MgSeO$_4$ (magnesium selenate) (space group Cmcm, orthorhombic)
functional: MACE-MPA-0 (machine-learned potential)
bulk modulus: 62 GPa

cubic zirconium trialuminide
functional: PBEsol
calculated band gap: 0.00 eV
experiment: ZrAl3 (tetragonal, I4/mmm): band gap 0 eV (a metal, no gap)

La3AlC (space group Pm-3m), +3.6% shear strain between [110] and [001]
functional: SevenNet-l3i5 (machine-learned potential)
energy relative to the unstrained cell: 2.522 meV/atom
shear stress: 0.795 GPa

Fe$_2$SSe (space group P2$_1$/m, monoclinic)
functional: LDA
magnetic moment: 0.01 μB per atom

Sb$_4$AlGaN$_6$ (space group Cm, monoclinic)
functional: r2SCAN
electron effective mass: 1.06 electron masses

phenacite-type germanium nitride, under biaxial strain of -4.5% in the (0001) plane, other dimensions fixed
functional: PBEsol
calculated smallest direct gap: 2.869 eV

InTe (indium monotelluride) (space group P6$_3$/mmc, hexagonal), +1.5% axial strain in the [11-20] direction
functional: PBE+D3(BJ)
lattice constant a: 4.318 Å
lattice constant c: 17.52 Å
density: 5.640 g/cm³
mean distance to the nearest neighbour: 2.825 Å
shortest distance from Te to its first shell of neighbours: 2.860 Å
longest distance from Te to its first shell of neighbours: 2.867 Å
experiment: unstrained InTe (I4/mcm): density 6.29 g/cm³ (298 K)

RuCoNiAl$_6$ (space group Imm2, orthorhombic)
functional: PET-OMat-S (machine-learned potential)
volume: 15.8 Å³ per atom

ilmenite cadmium titanate, under biaxial strain of +2% in the (0001) plane, other dimensions fixed
functional: PBEsol
remark: without LO-TO splitting
highest zone-center phonon: 643 cm⁻¹
experiment: unstrained CdTiO3 (R-3): highest zone-centre phonon 694 cm⁻¹ (powder, Raman spectroscopy)

NiAgCu2 (space group R3m)
functional: EAM (force field)
bulk modulus: 117 GPa

PtAu (space group R-3m, rhombohedral)
functional: PBE
density of states within about 0.2 eV of the Fermi level: 0.602 states/eV per atom
mean Fermi velocity: 6.205 10⁵ m/s

Mn$_3$Cu$_3$ZnAl$_5$ (space group P4mm, tetragonal), -1.6% axial strain in the [100] direction
functional: PBEsol
magnetic moment: 0.54 μB per atom

CoNi2Cu2 (space group I4/mmm)
functional: MACE-MPA-0 (machine-learned potential)
shear modulus (Hill average): 74.77 GPa
Young's modulus (Hill average): 195.4 GPa
elastic constant C11: 292.4 GPa
elastic constant C12: 70.65 GPa
elastic constant C13: 132.1 GPa
elastic constant C33: 263.4 GPa

CdZn$_2$SnSe$_2$Te$_2$ (space group Cmm2, orthorhombic)
functional: r2SCAN
calculated band gap: 0.64 eV

NiCu2Zn (space group P4/mmm), +3% uniaxial strain along [001], other dimensions held
functional: PET-OMAD-S (machine-learned potential)
energy relative to the unstrained cell: 6.475 meV/atom
uniaxial stress, positive in tension: 5.908 GPa

PdNi$_3$SiGe$_3$ (space group Pm, monoclinic), strained +2.25% in shear between [001] and [010]
functional: PET-OMat-S (machine-learned potential)
energy relative to the unstrained cell: 1.473 meV/atom
shear stress: 1.486 GPa

Ga$_3$Se$_2$S, free-standing 2D crystal, biaxially strained in plane by +1.5%
functional: PET-OMat-S+D3(BJ) (machine-learned potential)
energy relative to the unstrained cell: 3.908 meV/atom
mean in-plane stress, positive in tension: 1.344 N/m

Ca3P2 (space group P-3m1), +2% uniaxial strain along [11-20]
functional: PBE0
calculated band gap: 2.02 eV

Y$_2$ScInN$_4$ (space group R-3m, rhombohedral), under biaxial strain of +3% in the (10-10) plane, other dimensions fixed
functional: PET-MAD-S 1.6+D3(BJ) (machine-learned potential)
energy relative to the unstrained cell: 29.55 meV/atom
mean in-plane stress, positive in tension: 11.18 GPa

ScInN$_2$ (space group P4/mmm, tetragonal), +0.5% axial strain in the [110] direction
functional: LDA
calculated smallest direct gap: 0.708 eV

rock-salt lanthanum monotelluride (space group Fm-3m, cubic)
functional: WC
density of states within about 0.2 eV of the Fermi level: 0.645 states/eV per atom
mean Fermi velocity: 7.027 10⁵ m/s

Ta2CP (space group P63/mmc)
functional: PET-OMAD-S (machine-learned potential)
shear modulus (Hill average): 134.6 GPa
Young's modulus (Hill average): 339.6 GPa
elastic constant C11: 366.8 GPa
elastic constant C12: 129.6 GPa
elastic constant C13: 193.8 GPa
elastic constant C33: 376.1 GPa

Al$_4$Hf$_3$C$_6$ (space group R-3m, rhombohedral)
functional: PBE+rVV10L
density of states within about 0.4 eV of the Fermi level: 0.142 states/eV per atom

SbNb$_2$AsO$_{10}$ (space group Pm, monoclinic), +2.4% equibiaxial strain in (001)
functional: PBE
energy relative to the unstrained cell: 13.44 meV/atom
mean in-plane stress, positive in tension: 6.866 GPa

CdSnSe$_2$ (space group P4mm, tetragonal)
functional: rVV10
volume: 28.6 Å³ per atom

Co$_2$HfSi$_2$ (space group I4/mmm, tetragonal), -2.4% equibiaxial strain in (001)
functional: PBEsol
lattice constant a: 3.600 Å
lattice constant c: 9.697 Å
density: 9.313 g/cm³
mean distance to the nearest neighbour: 2.319 Å
shortest distance from Hf to its first shell of neighbours: 2.798 Å
longest distance from Hf to its first shell of neighbours: 3.020 Å

NaSn$_2$As$_2$ (space group R-3m, rhombohedral), pressure: 3 GPa
functional: PBEsol
volume: 23.8 Å³ per atom
experiment: NaSn2As2 (R-3m) at ambient pressure: volume 25.55 Å³/atom (diffraction)

stannite CZTSe, [100] axis strained by +1.6%, remaining dimensions unchanged
functional: r2SCAN
calculated band gap: 0.00 eV
experiment: unstrained Cu2ZnSnSe4 (I-4): band gap 1.05 eV (single crystal, electrolyte electroreflectance)

NaTlSb$_2$Se$_4$ (space group C2/m, monoclinic), +2% axial strain in the [001] direction
functional: PBEsol
remark: doubtful: the gap is so narrow that the bands may be crossed or inverted
calculated band gap: 0.06 eV

ScYAlN$_3$ (space group P3m1, trigonal)
functional: PBEsol
volume: 11.2 Å³ per atom

Ba$_2$SbNbTe$_6$ (space group P-3m1, trigonal)
functional: PBEsol
volume: 33.4 Å³ per atom

In$_3$PSb$_2$ (space group I4/mmm, tetragonal), +1.6% axial strain in the [100] direction
functional: r2SCAN
density of states within about 0.2 eV of the Fermi level: 0.557 states/eV per atom
energy relative to the unstrained cell: 1.264 meV/atom
uniaxial stress, positive in tension: 0.908 GPa